Computed values

| Compound | Symmetry | Theory | Result | experimental value |
|---|---|---|---|---|
| BiPdCe (0001) surface | P63/mmc | r2SCAN+rVV10 | surface energy 1.15 J/m² | - |
| CN\|Si1Ge1Si1\|F at −2.1% strain with 17.8×10¹² electrons per cm² | - | r2SCAN | gate voltage -1.66 V; capacitance-equivalent thickness 1.71 nm | - |
| TiZrN2 | R-3m | r2SCAN | shear modulus 167 GPa; Young's modulus 415 GPa | - |
| BP (dopant: Be, doping density: 10^18.65/cm³, growth: 1100 °C at anion share 1) | - | VASP (PBEsol with hybrid band edges) | log10 of the holes per cm³ 18.37; log10 of the compensating charge per cm³ 16.4; log10 of the solubility per cm³ 18.29; supersaturation 0.188 eV | - |
| Sn4Sr3Se7 | P21/c | r2SCAN+rVV10 | density 5.28 g/cm³; energy above competing phases 21 meV/atom; cohesive energy 4.03 eV/atom | - |
| RhB | Cmcm | r2SCAN | density 9.65 g/cm³; energy above competing phases 95 meV/atom; cohesive energy 6.16 eV/atom; states at Fermi level 0.21 per eV per atom | - |
| h-MgO | P63/mmc | r2SCAN | volume 11.0 Å³ per atom | MgO (Fm-3m): volume 9.33 Å³/atom (298 K, diffraction) |
| CsCuO | Cmcm | r2SCAN+rVV10 | calculated band gap 1.18 eV | - |